r2SCAN+U run on rhombohedral FeNi2SbO6 [R3, #146] finished: heat of formation = -1.51 eV per atom
r2SCAN0 run on Tl2HfF6 [P-3m1] finished: heat of formation = -3.24 eV per atom
r2SCAN run on tetragonal Ga2Ni5Mg3H3 [P4/mmm, #123] finished: heat of formation = -0.28 eV per atom
r2SCAN+rVV10 run on RbRu2O5(OH) [Cm] finished: heat of formation = -1.24 eV per atom
r2SCAN+rVV10 run on α-PdCl2 [Pnnm] finished: heat of formation = -0.67 eV per atom [observed: formation enthalpy = -163 kJ/mol, or -0.563 eV/atom (orthorhombic)]
r2SCAN run on ZrNiSi [Pnma] finished: heat of formation = -0.94 eV per atom
r2SCAN+D4 run on SiPNCl6 [P-1] finished: heat of formation = -1.06 eV per atom
r2SCAN run on Fe2ZnGaAl4 [Cmmm] finished: heat of formation = -0.14 eV per atom
PBE run on trigonal Zr5B4Cl [P3m1, #156] finished: heat of formation = -0.85 eV per atom
r2SCAN run on hexagonal ZnNi3Mg6 [P6_3/mmc, #194], no spin finished: heat of formation = -0.03 eV per atom
r2SCAN run on trigonal Mn2EuSb2 [P-3m1, #164] finished: heat of formation = -0.67 eV per atom
r2SCAN+U run on La2MgCoO6 [C2] finished: heat of formation = -2.70 eV per atom
r2SCAN run on orthorhombic PtNi4Th [Cmmm, #65] finished: heat of formation = -0.55 eV per atom
r2SCAN+rVV10 run on rhombohedral Bi2CaS3Br2 [R-3m, #166] finished: heat of formation = -1.11 eV per atom
r2SCAN+rVV10 run on LuRh(BO3)2 [R-3] finished: heat of formation = -2.57 eV per atom
r2SCAN run on full-Heusler PbPd2Dy finished: heat of formation = -0.76 eV per atom
PBE run on HfCo3Be2 [P6/mmm] finished: heat of formation = -0.33 eV per atom
r2SCAN run on orthorhombic Bi2PdK2 [Cmcm, #63] finished: heat of formation = -0.47 eV per atom
r2SCAN run on PbBiO2F [Pmn21] finished: heat of formation = -1.66 eV per atom
r2SCAN run on cubic BaCsSb [F-43m, #216] finished: heat of formation = -0.86 eV per atom
r2SCAN run on orthorhombic Ga3Ni5Sr [Cmcm, #63] finished: heat of formation = -0.32 eV per atom
r2SCAN+rVV10 run on gamma-cesium lead triiodide finished: heat of formation = -1.17 eV per atom [observed: formation enthalpy = -538.9 kJ/mol, or -1.117 eV/atom (solution calorimetry in DMSO)]
r2SCAN run on tetragonal Al3LiP2S2 [P-4m2, #115] finished: heat of formation = -1.09 eV per atom
PBEsol run on trigonal RbAlMo2O8 (rubidium aluminum molybdate) [P-3m1, #164] finished: heat of formation = -2.30 eV per atom
r2SCAN run on tetragonal Co8Mn5Ge3 [I4/mmm, #139] finished: heat of formation = -0.24 eV per atom
r2SCAN run on tetragonal VHfC [P4/nmm, #129] finished: heat of formation = -0.69 eV per atom
r2SCAN run on Li5Cr2H12 [C2/m] finished: heat of formation = -0.26 eV per atom
r2SCAN+rVV10 run on tetragonal TlIBr [I4/mmm, #139] finished: heat of formation = -0.62 eV per atom
r2SCAN run on monoclinic Si5O7Cl6 [C2, #5] finished: heat of formation = -2.35 eV per atom
r2SCAN+rVV10 run on tetragonal InEuBS4 [P-42c, #112] finished: heat of formation = -1.12 eV per atom
r2SCAN+rVV10 run on monoclinic Ru2GaRbO6 [P2_1/m, #11], no spin finished: heat of formation = -1.45 eV per atom
r2SCAN run on cubic YCsF3 [Pm-3m, #221] finished: heat of formation = -3.26 eV per atom